TASK predicts that orthorhombic MgSiN2 in Pna21 has a theoretical band gap of 5.9 eV. In experiments on it, the band gap is 5.6 eV (wurtzite-type superstructure, orthorhombic, powder, X-ray absorption and emission spectroscopy).
HSE06 gives orthorhombic Be2Si3CN4 in Cmc2_1, #36 a theoretical least direct gap of 5.20 eV, a density of 3.26 g/cm³ and an energy above competing phases of 37 meV/atom.
r2SCAN gives a (1 1 -2) slab of monoclinic Y4Zr3O12 in C2/m, #12 a surface energy of 0.9 J/m².
HSE06 gives rhombohedral Mg5Zn3Se16 in R-3, #148 a theoretical band gap of 2.2 eV.